Crystal  Symmetry  Case  Functional  Average volume per atom [Å³/atom]  measured
Ga3As2Sb  P-3m1  -  r²SCAN  21  -
PdSi  Pm-3m  -  HISS  14  PdSi (Pnma): volume = 14.51 Å³/atom (diffraction)
Ca<sub>2</sub>H<sub>3</sub>Br  P-3m1  +1.6% strain applied along the [0001] axis  HSE06  15  -
La<sub>4</sub>Ni<sub>4</sub>Ge<sub>2</sub>AsP  Imm2  -  r²SCAN  21  -
HgCdSeTe  P3m1  +1.2% uniaxial strain along [1-100]  PET-MAD-S 1.6 (machine-learned potential)  32  -
Zr4TiTaN6  Amm2  -1% biaxial strain in the (100) plane  PET-MAD-S 1.6 (machine-learned potential)  11  -
TaCo2Al5  I4/mmm  at 6 GPa  PET-OMAD-S (machine-learned potential)  13  -
HfTa2SiC3  R3m  -  PBEsol  12  -